r2SCAN+rVV10 run on C13H12MnN8 in P-1, triclinic finished: magnetization M = 0.00 μB per atom
r2SCAN+rVV10 run on Tl3TmSc2Te6 in C2/m, monoclinic finished: nearest-neighbour bond length d(Sc–Te) = 2.95 Å, nearest-neighbour bond length d(Tm–Te) = 3.02 Å, nearest-neighbour bond length d(Tl–Te) = 3.38 Å
r2SCAN+rVV10 run on CuN4H12I4 in C2/m finished: effective mass of holes in the b direction = 2.4 m_0, effective mass of holes at 12° to the bc-plane normal = 2.4 m_0, hole effective mass mh* at 12° from [001] = 5.2 m_0
r2SCAN+U run on Sr3Fe2O5 in Immm, orthorhombic finished: K0 = 108 GPa
r2SCAN run on AgZrTeO6 in C2/c, monoclinic finished: effective mass mn* for electrons 17° away from [101] = 1.3 m_0, electron effective mass me* along the b direction = 2.6 m_0, effective mass mn* for electrons 16° away from [10−1] = 11 m_0
r2SCAN run on Li3NbO4 in I4/mmm, tetragonal finished: atomic volume = 8.9 Å3/atom [measured: Li3NbO4 (C2/m): volume 9.48 Å³/atom (300 K, diffraction)]
r2SCAN run on Mo12PtSi3 in Pmmm, orthorhombic finished: ε1 at 633 nm = -1.3, imaginary permittivity ε″ at 633 nm = 38
r2SCAN run on Sm2CoGa8 in P4/mmm, tetragonal finished: Sm 5d partial density of states at the Fermi level per eV per Sm atom = 0.39, Co 3d partial density of states at the Fermi level per eV per Co atom = 0.72, Ga 4s partial density of states at the Fermi level per eV per Ga atom = 0.072, Ga 4p partial density of states at the Fermi level per eV per Ga atom = 0.21
r2SCAN+rVV10 run on Y4AuTe2S in P2/m, monoclinic finished: ħω_p = 2.56 eV, root-mean-square Fermi velocity = 3.49 ×10⁵ m/s, electrical resistivity times electron MFP = 28.3 ×10⁻¹⁶ Ω m², plasma frequency along the direction where it is lowest = 1.96 eV, largest principal plasma frequency = 2.85 eV, resistivity × MFP along the best axis = 23.0 ×10⁻¹⁶ Ω m²
r2SCAN run on Fr2RbCmF6 in Fm-3m, cubic finished: electron effective mass mn* (density of states) = 0.27 m_0, NC (300 K) = 3.5e+18 per cm³, energy separation to the next conduction band of the same spin = 1.95 eV, separation between the spin-up and spin-down conduction band minima = 0.10 eV, effective mass of holes = 32 m_0, density of states effective mass of holes = 34 m_0
r2SCAN run on YPt7Bi2P2 in I4/mmm, tetragonal finished: D(EF) = 0.30 per eV per atom
r2SCAN shifted to the HSE06 gap run on TlBaIO6 in P-31c, trigonal finished: n⊥c (λ = 589 nm) = 1.94, index of refraction along c at a wavelength of 589 nm = 1.85
r2SCAN run on YAcPuO6 in P-31c, trigonal finished: E_form = -3.30 eV per atom
r2SCAN run on La3Ni3Ge in C2/m, monoclinic finished: interband contribution to ε2 at 0.5 eV = 87, interband contribution to ε2 at 0.75 eV = 53, interband contribution to ε2 at 1 eV = 40, interband contribution to ε2 at 1.25 eV = 32, interband contribution to ε2 at 1.5 eV = 26, interband contribution to ε2 at 2 eV = 19
r2SCAN run on ordered Sr0.2Ca0.8Au in P4/mmm, tetragonal finished: interband contribution to ε2 at 0.5 eV = 11, interband contribution to ε2 at 0.75 eV = 5.1, interband contribution to ε2 at 1 eV = 3.6, interband contribution to ε2 at 1.25 eV = 3.5, interband contribution to ε2 at 1.5 eV = 3.3, interband contribution to ε2 at 2 eV = 3.6
r2SCAN+U shifted to the HSE06 gap run on BaMnUO6 in P312, trigonal finished: n(0) = 2.08, ε∞ = 4.31, index of refraction n for 589 nm light = 2.15, double refraction at long wavelengths = 0.178, refractive-index anisotropy at 589 nm = 0.208, reciprocal dispersive power = 19
r2SCAN run on CsRb2AsF6 in P21/c, monoclinic finished: zz component of the Cs electric-field-gradient tensor in its principal axis system = -7.42 ×10²¹ V/m², EFG asymmetry (Cs) = 0.42, magnitude of the Cs quadrupole coupling constant = 0.616 MHz, maximum cesium nuclear quadrupole resonance (NQR) frequency = 0.130 MHz, zz component of the Rb electric-field-gradient tensor in its principal axis system = 3.28 ×10²¹ V/m², EFG asymmetry (Rb) = 0.95
r2SCAN+rVV10 run on BiCu2InSe4 in I-42m, tetragonal finished: conduction-band effective mass = 0.66 m_0
r2SCAN run on AuSbSe in Pm, monoclinic finished: worst-axis ρ0λ = 75.6 ×10⁻¹⁶ Ω m²
r2SCAN run on Hf4Co7Ge6 in Im-3m, cubic finished: E_form = -0.51 eV per atom
r2SCAN run on Ni3AsSe in Pmc21, orthorhombic finished: ħω_p = 3.29 eV, root-mean-square Fermi velocity = 2.83 ×10⁵ m/s, electrical resistivity times electron MFP = 14.5 ×10⁻¹⁶ Ω m², plasma frequency along the direction where it is lowest = 2.29 eV, largest principal plasma frequency = 4.37 eV, resistivity × MFP along the best axis = 8.93 ×10⁻¹⁶ Ω m²
r2SCAN+U run on quadruple perovskite BiCu3Cr4O12 in Im-3, cubic finished: Cu atomic magnetic moment μ(Cu) = -0.65 μ_B, Cr atomic magnetic moment μ(Cr) = 2.00 μ_B, O atomic magnetic moment μ(O) = -0.14 μ_B
r2SCAN+U run on Ba2UO4 in Pbam, orthorhombic finished: average Bader volume of Ba = 24.2 Å^3, average Bader volume of U = 18.0 Å^3, average Bader volume of O = 16.0 Å^3
r2SCAN run on Y3Co3In in Cmcm finished: Y 4d partial density of states at the Fermi level per eV per Y atom = 0.48, Co 3d partial density of states at the Fermi level per eV per Co atom = 0.64, In 5s partial density of states at the Fermi level per eV per In atom = 0.025, In 5p partial density of states at the Fermi level per eV per In atom = 0.55